r²SCAN+D4 predicts that CsLu7Se11 in Cmce has a computed Eg of 1.84 eV. r2SCAN gives D022 Al3Ti a mean atomic volume of 15.7 A^3/atom. r²SCANh predicts that BaCuFTe in P4/nmm has a computed Eg of 1.88 eV. Experiment gives it a band gap of 2.3 eV (P4/nmm, 298 K, bulk). BEEF-vdW gives BaMnO3 in P63mc (remark: without LO-TO splitting) a highest phonon wavenumber at q = 0 (without LO–TO splitting) of 634 cm-1. As measured, it has a highest zone-centre phonon of 660 cm⁻¹ (single crystal, 295 K, Raman). PBE predicts that antifluorite K2Se in Fm-3m has an enthalpy of formation of -1.11 eV atom⁻¹. Experiment gives K2Se (Fm-3m) a formation enthalpy of -375 kJ/mol (cubic). revTPSS predicts that hexagonal Si2Y has an a of 4.064 Å and a unit-cell edge length c of 3.920 Å. Measurements on it find a = 3.85, c = 4.14 Å (AlB2 type). revPBE+D3 gives CsGdHgSe3 in Cmcm an enthalpy of formation of -1.24 eV atom⁻¹. r²SCAN+rVV10 gives fluorite-type LaH2 in Fm-3m an a of 5.647 Å. As measured, it has a = 5.663 Å (cubic, 0 K). r²SCANh gives Mn2Nb Laves phase a mean atomic volume of 15.8 A^3/atom. PBE predicts that orthorhombic FeLaO3 has an enthalpy of formation of -2.40 eV atom⁻¹. Experiment gives it a formation enthalpy of -1351 kJ/mol (compiled experimental thermochemistry). OFR2 gives spinel N4Sn3 in Fd-3m a bulk modulus of 179 GPa. Measurements on N4Sn3 (Fd-3m) find a bulk modulus of 158 GPa (powder, high-pressure X-ray diffraction in argon). PBE+D3 predicts that layered perovskite O4RuSr2 has a bulk modulus of 143 GPa.